Simulation summary

With DFT (r2SCAN), we obtain for B3CCa in P4/mbm, no. 127 an atomic volume of 9 A^3/atom.

With r²SCAN+U, we obtain for CaO4V2 in P21, no. 4 an atomic volume of 12 A^3/atom. Measurements on CaO4V2 (Pnma) find a volume of 10.54 Å³/atom (diffraction).

Calculations on CsTi2SbO6 in P63 with DFT (r2SCAN) yield an atomic volume of 18 A^3/atom.

With vdW-DF-cx, we obtain for Bi8Te3 in R-3m, no. 166 an atomic volume of 34 A^3/atom.